DFT results

Experimentally, MoO3 (Pnma) has a volume of 12.69 Å³/atom (diffraction). When MoO$_{3}$-II [P2$_{1}$/m] is calculated with rev-vdW-DF2, the average volume per atom is 13 Å³ per atom.
When the neutral beryllium vacancy (V$_\text{Be}$) in BeAl$_{2}$Te$_{4}$ [I$\bar{4}$] (supercell size: 35 atoms) is calculated with DFT (PBEsol), the calculated widest band gap in the vicinity of the Fermi level is 1.420 eV and the calculated energy gap between occupied and unoccupied states is 0.000 eV.
We ran DFT (PBEsol) on Ca$_{2}$Cu$_{6}$P$_{5}$ [I4/mmm] and found that its density of states N(E) averaged over approximately E$_{F}$ ± 0.4 eV is 0.194 states/eV per atom.
We ran HSE06 hybrid DFT on CdHg$_{2}$S$_{2}$Se(0 1 0) surface [Cmc2$_{1}$] (7.3 Å slab) and found that its surface energy σ is 0.2 J m-2.
When ordered Mg$_{0.4}$Cd$_{0.6}$S$_{0.6}$Se$_{0.4}$(1 0 0) surface [Imm2] (4.2 Å slab) is calculated with HSE06 hybrid DFT, the electron affinity is 3.2 eV.
When In2V2O7 [C2/m] is calculated with EV93, the net magnetic moment μ is 0.2 μ_B/atom.
We ran vdW-DF2 on Zr$_{3}$Ag [Pm$\bar{3}$n] and found that its density of states N(E) averaged over approximately E$_{F}$ ± 0.4 eV is 1.204 states/eV per atom.
We ran r2SCAN meta-GGA on the neutral silicon vacancy (V$_\text{Si}$) (site 1 of 3) in ordered Sn$_{0.4}$Ge$_{0.3}$Si$_{0.3}$ [Cm] (supercell size: 30 atoms) and found that its calculated energy gap between occupied and unoccupied states is 0.000 eV.
When the (100) surface of Be2HgZn3S6 [C2] (16.7 Å film) is calculated with HSE06 hybrid DFT, the calculated minimum direct energy gap is 3.209 eV.
When LaPt$_{2}$Ga [Pnma] is calculated with r2SCAN meta-GGA, the a is 7.304 Å, the lattice constant b is 4.259 Å and the c-axis length is 10.70 Å.
We ran PET-OMat-S (machine-learned potential) on a substitutional chromium impurity at the vanadium site (Cr$_\text{V}$) in L12 VCo$_{3}$ (1 out of 8) and found that its ΔE$_{sub}$ is 0.9 eV.
When a neutral N interstitial in Ba2Sr2Pd [P4/mmm] (30-atom cell, from the pure elements) is calculated with BEEF-vdW (remark: doubtful: it includes the strain energy of another functional's geometry), the formation energy is -1.1 eV.
We ran MS-B86bl on Mn$_{2}$FeTaO$_{6}$ [R3] and found that its largest single-site spin moment (m$_{max}$) is 4.469 Bohr magnetons.
When the (100) surface of YAu2Ga2 [I4/mmm] (4.0 Å film) is calculated with DFT (PBEsol), the calculated VBM–CBM gap is 0.0 eV.
When the (110) surface of NbPt3Al2 [P4/mmm] (8.0 Å film) is calculated with EV93, the electron work function is 4.1 eV.
We ran r2SCAN+SOC on neutral antisite tantalum on the tungsten sublattice (Ta$_\text{W}$) in TaWS$_{4}$ [Pmmn] (supercell size: 24 atoms) and found that its density of states N(E) averaged over approximately E$_{F}$ ± 0.4 eV is 0.431 states/eV per atom.